Measurements on C2N2S2Se (Pnma) at ambient pressure find a volume of 20.37 Å³/atom (diffraction). When C2N2S2Se (Pnma) (under an applied pressure of 1.5 GPa) is calculated with HSE06+D3(BJ), the V/N is 17 A^3/atom.
When Be4Zn2Se5Te (P3m1) (under biaxial strain of -0.5% in the (0001) plane) is calculated with PET-OMAD-S (machine-learned potential), the V/N is 19 A^3/atom.